Simulation summary

Ba2MgBi2 [Cmc21] | DFT-r2SCAN | computed widest gap near the Fermi level: 0.845 eV | computed gap between filled and empty levels: 0.845 eV
rhombohedral FrKCl₂ [R3̄m] | DFT-HSE06 | computed widest gap near the Fermi level: 5.775 eV | computed gap between filled and empty levels: 5.775 eV
La2GeI2 [R-3m] | vdW-DF | computed widest gap near the Fermi level: 0.453 eV | computed gap between filled and empty levels: 0.453 eV
orthorhombic Ag₂CdSnS₂Se₂ [Fmm2], Zn at the Ag position, Zn doping level: 25% | vdW-DF2 | computed widest gap near the Fermi level: 0.589 eV | computed gap between filled and empty levels: 0.000 eV
triclinic TlCuTiTe₃ [P1̄], neutral Te-on-Ti antisite defect, supercell of 36 atoms | DFT-HSE06 | computed widest gap near the Fermi level: 0.588 eV | computed gap between filled and empty levels: 0.588 eV
orthorhombic Li₂MgI₄ [Cmmm], neutral missing I atom (5-fold site), supercell of 42 atoms | HSE12s | computed widest gap near the Fermi level: 2.918 eV | computed gap between filled and empty levels: 1.070 eV | net spin moment of the cell: 1 μB | largest spin moment on one atom: 0.091 μB
Ti2HgCl4 [C2/m], Br substituting for Cl (site 2 of 2), 12.5% Br | HSEsol (remark: doubtful: the cells may differ in a second way, such as a distortion that only some of them made, so their differences needn't come from the stated change) | computed widest gap near the Fermi level: 0.835 eV | computed gap between filled and empty levels: 0.835 eV
monoclinic MgZn₃S₂Se₂ [Pm], neutral missing S atom (next to 4 Zn), supercell of 32 atoms | DFT-r2SCAN | computed widest gap near the Fermi level: 2.443 eV | computed gap between filled and empty levels: 2.443 eV
triclinic Ag₄Hg₂Sn₂S₅ClSe₂ [P1], pair in the middle configuration | vdW-DF2 | computed widest gap near the Fermi level: 0.279 eV | computed gap between filled and empty levels: 0.279 eV
orthorhombic Ca₂MgO₃ [Immm], P at the O position (site 2 of 2), 1 of 15 replaced | DFT-HSE06 | computed widest gap near the Fermi level: 2.389 eV | computed gap between filled and empty levels: 1.554 eV | net spin moment of the cell: 1 μB | largest spin moment on one atom: 0.421 μB
hexagonal W₃MoSe₄Te₄ [P6̄m2] | r²SCAN+rVV10 | computed widest gap near the Fermi level: 0.562 eV | computed gap between filled and empty levels: 0.562 eV
K2NiF4-type C2S, H at the O position (next to 2 Si), 1 of 20 replaced | PBE0 | computed widest gap near the Fermi level: 4.863 eV | computed gap between filled and empty levels: 1.823 eV | net spin moment of the cell: 1 μB | largest spin moment on one atom: 0.106 μB
monoclinic Hf₂Zr₂S₃Se₅ [Pm], In at the Zr position (next to 1 S and 5 Se), 1 of 4 replaced | rVV10 | computed widest gap near the Fermi level: 0.317 eV | computed gap between filled and empty levels: 0.000 eV
rhombohedral K₃CuC₄N₄ [R3c], neutral N-on-C antisite defect (3-fold site), supercell of 24 atoms | DFT-HSE06 | computed widest gap near the Fermi level: 2.911 eV | computed gap between filled and empty levels: 2.170 eV | net spin moment of the cell: 1 μB | largest spin moment on one atom: 0.195 μB
tetragonal Sn₂Si₃ [I4̄m2] | DFT-HSE06 | computed widest gap near the Fermi level: 0.665 eV | computed gap between filled and empty levels: 0.665 eV
spinel ZnGa2O4 [Fd-3m], Cd substituting for Zn, 1 in 8 | DFT-r2SCAN | computed widest gap near the Fermi level: 3.091 eV | computed gap between filled and empty levels: 3.091 eV
tetragonal Cs₃CdH₅ [I4/mcm] | DFT-HSE06 | computed widest gap near the Fermi level: 3.655 eV | computed gap between filled and empty levels: 3.655 eV
monoclinic Cd₂Hg₈S₅Se₅ [Cm], Al at the Hg position (site 8 of 8), 1 of 16 replaced | DFT-HSE06 | computed widest gap near the Fermi level: 0.350 eV | computed gap between filled and empty levels: 0.000 eV
Sc3PdAg3O8 [C2/m], Cd substituting for Ag (site 2 of 2), 1 in 6 | DFT-HSE06 (remark: doubtful: the cells may differ in a second way, such as a distortion that only some of them made, so their differences needn't come from the stated change) | computed widest gap near the Fermi level: 1.285 eV
rhombohedral MgSc₂GeO₆ [R3], neutral O self-interstitial, supercell of 40 atoms | DFT-r2SCAN | computed widest gap near the Fermi level: 4.821 eV | computed gap between filled and empty levels: 4.821 eV
orthorhombic WMoS₄ [Amm2] | HSE06+D3(BJ) | computed widest gap near the Fermi level: 1.528 eV | computed gap between filled and empty levels: 1.528 eV [observed: WMoS4 (alloy, P63/mmc): band gap = 1.4 eV (photoluminescence at ambient conditions)]
MgBeSn2As4 [I-4], Ag substituting for Mg, 1 in 4 | DFT-HSE06 | computed widest gap near the Fermi level: 0.823 eV | computed gap between filled and empty levels: 0.000 eV
monoclinic Ga₈TeSe₅S₂ [Pm], neutral Te self-interstitial, supercell of 32 atoms | HSE06+D3(BJ) | computed widest gap near the Fermi level: 1.288 eV | computed gap between filled and empty levels: 1.288 eV
Cs4HClBr2 [P2/m], neutral Br-on-Cl antisite, 32-atom cell | DFT (LDA) | computed widest gap near the Fermi level: 3.021 eV | computed gap between filled and empty levels: 3.021 eV
monoclinic Ga2S3 [Cc] | HISS | computed widest gap near the Fermi level: 3.491 eV | computed gap between filled and empty levels: 3.491 eV [observed: band gap = 3.2 eV]
monoclinic Ga₇AlP₈ [Pm] | DFT-HSE06 | computed widest gap near the Fermi level: 2.213 eV | computed gap between filled and empty levels: 2.213 eV
monoclinic Pb₇S₃Se₃Te [Cm], neutral missing Se atom (site 2 of 3), supercell of 42 atoms | DFT-PBEsol | computed widest gap near the Fermi level: 0.203 eV
triclinic SeS₂ (selenium disulphide) [P1] | evGW@r²SCAN | computed widest gap near the Fermi level: 3.279 eV | computed gap between filled and empty levels: 3.279 eV
monoclinic NaZnSO₄F [C2/c] | HISS | computed widest gap near the Fermi level: 7.907 eV | computed gap between filled and empty levels: 7.907 eV
ferroelectric LiTaO3 [R3c] | DD-RSH-CAM | computed widest gap near the Fermi level: 6.466 eV | computed gap between filled and empty levels: 6.466 eV [observed: band gap = 4.6 eV]
rutile germanium oxide | optB88-vdW | computed widest gap near the Fermi level: 1.406 eV | computed gap between filled and empty levels: 1.406 eV [observed: band gap = 4.68 eV (rutile)]
triclinic GeSi₁₃ [P1], neutral Ge-on-Si antisite defect (site 7 of 7), supercell of 42 atoms | DFT-r2SCAN | computed widest gap near the Fermi level: 0.745 eV | computed gap between filled and empty levels: 0.745 eV